| compound | space group | case | theory | remark | result | observed |
|---|---|---|---|---|---|---|
| rhombohedral MgPb2Se5Sn2 | R3m, No. 160 | - | DFT (PBEsol) | - | DOS near EF (about ±0.2 eV) 0.021 states/eV per atom | - |
| C10H8I2N2Pt | C2/c | - | TM | doubtful | electron band mass 2.84 m0 | - |
| MgPd4Zn3 | P4/mmm | - | MACE-MPA-0 (machine-learned potential) | - | atomic volume 15 Å³ per atom | - |
| tetragonal AsFe | I41md, No. 109 | - | DFT (r2SCAN) | - | formation enthalpy 0.1 eV atom⁻¹ | AsFe (westerveldite, Pnma): formation enthalpy = -43.51 kJ/mol (298.15 K) |
| ilmenite-type CaO3Sn | - | - | PBEsol+D3(BJ) | - | electron band mass 0.36 m0 | - |
| cubic F6MgMnRb2 | Fm-3m, No. 225 | FM | r²SCAN-L | - | maximum local spin moment 4.609 μB | - |
| monoclinic CoSi2 | C2/m, No. 12 | - | DFT (r2SCAN) | - | crystal density 5.126 g/cm3; avg. NN distance rNN 2.279 Å; cell length a 7.842 Å; b 3.337 Å; unit cell dimension c 6.570 Å; lattice parameter β (conventional cell) 119.8 ° | CoSi2 (cubic, Fm-3m): density = 4.9 g/cm³ (298 K) |
| tetragonal Al2CoFeIr2Zr2 | P-4m2, No. 115 | uniaxially strained by +0.5% along [001] | DFT (r2SCAN) | - | magnetic moment per atom 0.1 μ_B/atom | - |
| Ca2AlNbO6 | Fm-3m | - | WC | - | hole conductivity effective mass (directional harmonic mean) 1.124 m0 | - |
| Sr3AsClBr2 | P4/mmm | +0.5% biaxial strain in the (001) plane | LC-ωPBE | - | calculated electronic band gap 7.1 eV | - |
| trigonal Pt4SSe9Ti | P3m1, No. 156 | constrained to the Hf4TiSSe9 lattice | hybrid DFT (HSE06) | - | calculated electronic band gap 0.6 eV | - |
| monoclinic C4H7BrINS2 | Cc, No. 9 | uniaxially strained by -1.5% along [100] | r²SCAN+D3(BJ) | - | atomic volume 14 Å³ per atom | unstrained C4H7BrINS2 (Cc): volume = 14.56 Å³/atom (293 K, diffraction) |